Calculations on monoclinic Cd4SbAs3Br4 [Cm] with MS1 (remark: doubtful: it includes the strain energy of another functional's geometry) yield an energy of mixing ΔE_mix (reference states: CdSbBr and CdAsBr, both in space group P21/m) of 8.240 meV atom⁻¹. With DFT (PBEsol), we obtain for trigonal CsPbInCl6 [P312] an effective mass of electrons of 1.19 m₀. Calculations on PbZn2Te3 [Imm2] with GAM yield an effective mass of electrons of 0.27 m₀. With HISS, we obtain for hexagonal Cr3N [P-6m2] (remark: doubtful; without LO-TO splitting) an ω_max(Γ) of 509 cm⁻¹. With r2SCAN meta-GGA, we obtain for AlGa2PAs2 [I-4m2] (+3% uniaxial strain along [100]) (remark: without LO-TO splitting) an ω_max(Γ) of 386 cm⁻¹. Calculations on NbSiAs [P4/nmm] (-2% biaxial strain in the (110) plane) with MACE-MPA-0 (machine-learned potential) yield a volume per atom of 16.0 Å^3/atom. Experiment gives unstrained NbSiAs (P4/nmm) a volume of 16.04 Å³/atom (diffraction). With HSE06 hybrid DFT, we obtain for orthorhombic HfIrCu [Cmcm] (biaxially strained by +1.6% in the (010) plane, cell otherwise fixed) (remark: without LO-TO splitting) an ω_max(Γ) of 212 cm⁻¹. Calculations on tetragonal Ta2MoC2Si [I4mm] with DFT (PBEsol) yield a density of states within about 0.2 eV of the Fermi energy of 0.478 states/eV per atom, a modulus of rigidity (Hill average) of 120.7 GPa, a polycrystalline Young's modulus (Hill) of 307.4 GPa, a C11 of 430.9 GPa, a C12 of 192.1 GPa and a C13 of 111.2 GPa. With r2SCAN meta-GGA, we obtain for triclinic AlPOSe3 [P1] a lowest zone-centre optic mode frequency (negative when imaginary) of 54.29 cm⁻¹, an average electronic part of the relative permittivity of 4.765 and an orientationally averaged refractive index in the long-wavelength limit of 2.183. With PBEsol+D3(BJ), we obtain for monoclinic Ag3AlGa2O6 [C2/m] (constrained to the Na3AlGa2O6 lattice) (remark: doubtful: the gap is so narrow that the bands may be crossed or inverted) a calculated band gap E_g of 0.13 eV. Calculations on monoclinic NaLiCd3O4 [Cm] with DFT (PBEsol) yield a B_0 of 69 GPa. Calculations on monoclinic ordered In1.5Al0.5S3 [Cm] ([100]–[010] shear strain: +1.2%) with CHGNet 0.3.0+D3(BJ) (machine-learned potential) (remark: doubtful: the cells may differ in a second way, such as a distortion that only some of them made, so their differences needn't come from the stated change) yield a strain energy of -0.192 meV atom⁻¹ and a shear stress component of 0.050 GPa. Calculations on trigonal RbSi (rubidium silicide) [P3m1] with rev-vdW-DF2 yield a volume per atom of 36.1 Å^3/atom. In experiments on RbSi (P-43n), the volume is 34.66 Å³/atom (293 K, diffraction). Calculations on hexagonal Ca3NSb [P6_3/mmc] with DFT-LDA yield a formation energy from the elements of -1.23 eV/atom. With DFT (PBEsol), we obtain for tetragonal ordered MgSe0.5Te0.5 [I-42d] (remark: without LO-TO splitting) an ω_max(Γ) of 301 cm⁻¹. Calculations on tetragonal BaMgGa2Al [I-4m2] with PET-MAD-S 1.6 (machine-learned potential) yield a lowest zone-centre optic mode frequency (negative when imaginary) of 92.27 cm⁻¹.